Calculated properties

- CsHf8N11 [P-3m1]: DFT (r2SCAN) V/N 19.0 Å3/atom
- SrAcMgAsO6 [P4_2/mmc]: DFT (r2SCAN) V/N 11.8 Å3/atom
- Ga3TcN4 [Pmn2_1]: DFT (r2SCAN) V/N 11.9 Å3/atom
- Cs2Zr9Ru12Al5Sb2 [P-4m2]: DFT (r2SCAN) V/N 21.9 Å3/atom
- Hf2V3Re [P63/mmc]: DFT (r2SCAN) V/N 16.3 Å3/atom
- LiZr2N3 [P-3m1]: DFT (r2SCAN) V/N 11.9 Å3/atom
- LiLa3Mg2Ag3As6 [P31m]: DFT (PBEsol) V/N 22.8 Å3/atom
- C14 MoBe2: DFT (r2SCAN) V/N 10.4 Å3/atom
- Ta6MoN7 [P-62m]: DFT (r2SCAN) V/N 11.3 Å3/atom
- LiScHf3Te4Se4 [P3m1]: r2SCAN+rVV10 V/N 27.1 Å3/atom
- Rb10LaIr9O30 [R-3m]: DFT (r2SCAN) V/N 16.6 Å3/atom
- Ba2YCu3O6 [P4/mmm]: DFT (r2SCAN) V/N 14.7 Å3/atom
- Sc4TeS5 [C2]: r2SCANh V/N 22.6 Å3/atom
- Cd2AlSbO6 [P2_1/c]: DFT (r2SCAN) V/N 10.9 Å3/atom
- TlIn2GaO5 [P6_3/mmc]: DFT (r2SCAN) V/N 13.2 Å3/atom
- BaLu4Sn4Se [Pmmn]: r2SCAN+rVV10 V/N 27.2 Å3/atom
- MgSiN [P-3m1]: DFT (r2SCAN) V/N 13.5 Å3/atom
- K2Pt2In [P-3m1]: r2SCAN+rVV10 V/N 26.4 Å3/atom
- α′-digallium trisulfide [Cc]: DFT (r2SCAN) V/N 22.0 Å3/atom; vs experiment: volume = 21.34 Å³/atom (294 K, diffraction)
- Zr2MoO6 [P-1], spin polarization neglected: DFT (r2SCAN) V/N 12.3 Å3/atom
- BaSiH4 [Pnma]: DFT (r2SCAN) V/N 14.5 Å3/atom
- Rb2PbS3 [C2/m]: DFT (r2SCAN) V/N 34.5 Å3/atom
- LaTa3O9 [P6_3/m]: DFT (r2SCAN) V/N 17.7 Å3/atom; vs experiment: LaTa3O9 (Pnma): volume = 12.11 Å³/atom (diffraction)
- Ca5La6PdGa18O6S36 [P1]: hybrid DFT (HSE06) V/N 22.1 Å3/atom